DFT results

| formula | symmetry | system | experiment | method | remark | result |
|---|---|---|---|---|---|---|
| (111) cesium hexaiodozirconate surface | #225 | t_film = 20.0 Å | - | DFT-r2SCAN | - | theoretical bandgap energy 2.17 eV |
| indium aluminum phosphide In4AlP5 | #44 | - | - | PET-OMAD-S (machine-learned potential) | - | atomic volume 24.3 A^3/atom |
| Y2CN3Br | Cmmm | O substituting for N (next to 1 C), 16.7% O | - | DFT-r2SCAN | - | theoretical max. energy gap near E_F 2.021 eV; theoretical energy gap between occupied and unoccupied states 0.000 eV |
| CdCl2 | R-3m | sheet, 1 layer | - | HSE06@PBE | - | VBM depth below vacuum 8.94 eV |
| Pb4CdSTe4 | R3m | (11-20) surface, 4.4 Å film | - | DFT-PBEsol | - | EA 3.68 eV |
| L12 PdAu3 | #221 | - | - | DFT-r2SCAN | doubtful | DOS within ~0.4 eV of E_F 0.305 states/eV per atom |
| Si3P4 | #220 | neutral vacancy on the P sublattice (VP), 28-atom host supercell | - | DFT-PBE | doubtful: the average over energy may be far from the value at the Fermi level itself, and can even change the other way | DOS within ~0.4 eV of E_F 0.303 states/eV per atom |
| SrCaSbI | #123 | - | - | DFT-PBEsol | doubtful | C44 12.44 GPa; Poisson's ratio from the Hill-averaged bulk and shear moduli 0.273 |
| CuAu-ordered GaAlAs2 | P-4m2 | - | - | DFT-PBE | doubtful | average electronic part of the relative permittivity 11.74 |
| Hf3TiC2N2 | P4mm | neutral C-on-N antisite (next to 5 Hf and 1 Ti), 32-atom cell, from the pure elements | - | DFT-PBE | - | energy of formation 1.41 eV |
| (010) hafnium zirconate surface | #59 | t_film = 7.2 Å | - | HSE06@PBE | - | EA 1.70 eV |
| MgB2TiO6 | R-3 | - | - | DFT-PBE | - | unit-cell edge length a 4.691 Å; c 14.76 Å |
| (0001) β-trisilicon tetranitride surface | #176 | t_film = 5.8 Å | Si3N4 (phase not stated): mean surface energy 1.8 J/m² (clean powder surface) | PBE+D3(BJ) | doubtful: it includes the strain energy of another functional's geometry | specific surface energy 2.97 J m⁻² |
| baddeleyite-type TiO2 | P21/c | - | volume 8.68 Å³/atom (diffraction) | DFT-PBE | - | atomic volume 10.0 A^3/atom |
| magnesium metatitanate | #12 | neutral vacancy on the Ti sublattice (VTi), 30-atom host supercell | - | PBE+U | - | total spin moment m_s of the cell 4.001 Bohr magnetons; largest local spin magnetic moment μ_spin 0.947 Bohr magnetons |
| 2H-tantalum(IV) sulfide | - | neutral interstitial H (H_i), 24-atom cell, Ta-rich growth conditions | - | MS2 | doubtful: it includes the strain energy of another functional's geometry | energy of formation -0.53 eV |
| TaNb2Si9C12 | #157 | - | - | DFT-PBE | - | E_form -0.04 eV/atom |
| orthorhombic tridymite (silicon dioxide) | #20 | B-on-Si substitution (BSi), 1/12 substitution | undoped SiO2 (amorphous, fused silica): band gap 8.9 eV | DFT-r2SCAN | - | theoretical max. energy gap near E_F 5.819 eV; theoretical energy gap between occupied and unoccupied states 0.036 eV |
| Ga3Te2Se | - | Sb-on-Te substitution (SbTe) (site 4 of 4) in a sheet, 1/12 substitution | - | PBEsol+D3 | - | work function φ 5.07 eV |
| (110) B2 AlRu surface | - | t_film = 6.4 Å | - | DFT-PBEsol | - | work function φ 4.80 eV |
| SnSiO4 | #141 | neutral vacancy on the Sn sublattice (VSn), 36-atom host supercell, chemical potentials taken from the elemental phases | - | DFT (LDA) | doubtful | energy of formation 12.57 eV |
| indium gallium selenide InGaSe2 | #156 | nanosheet, number of layers: 1 | - | DFT (LDA) | doubtful | VBM depth below vacuum 6.14 eV |
| α-caesium lead iodide | #221 | - | - | DFT-HSE06 | - | theoretical bandgap energy 2.01 eV |
| alpha-calcium pentafluoroaluminate | - | - | a = 8.712, b = 6.317, c = 7.349 Å (room-temperature structure refinement, on the paper's own axes) | DFT-PBE | - | unit-cell edge length a 8.805 Å; b-axis length 6.402 Å; c 7.432 Å |
| Ga6N5As | #156 | neutral vacancy on the N sublattice (VN) (site 4 of 5), 36-atom host supercell, chemical potentials taken from the elemental phases | - | DFT-PBEsol | - | energy of formation 3.67 eV |
| Ga2NAs | R3m | (11-20) surface, 3.6 Å film | - | DFT-PBE | - | theoretical bandgap energy 2.22 eV |
| CsGaS2-mC16 | - | - | - | PBE+D3 | doubtful: it includes the strain energy of another functional's geometry | E_form -1.19 eV/atom |
| Ti4C2Te3Se | #38 | - | - | rev-vdW-DF2 | - | ΔH_mix relative to Ti2CTe2 (I4/mmm) and Ti2CSe2 (I4/mmm) -2.114 meV per atom |
| niobium bismuth chloride NbBiCl | #156 | - | - | rev-vdW-DF2 | - | E_form -0.51 eV/atom |
| (010) TiGeSi surface | #44 | t_film = 8.7 Å | - | vdW-DF-C09 | - | DOS within ~0.2 eV of E_F 0.438 states/eV per atom |
| rubidium palladium silver fluoride Rb2PdAgF6 | #139 | (100)-oriented surface, t_film = 9.2 Å | - | DFT-PBEsol | - | DOS within ~0.2 eV of E_F 0.319 states/eV per atom |
| (100) θ-aluminium oxide surface | - | t_film = 22.9 Å | bulk Al2O3 (hR10, R-3c): band gap 8.7 eV (ceramic, >99% purity) | HSE06@PBE | - | theoretical smallest direct gap 6.434 eV |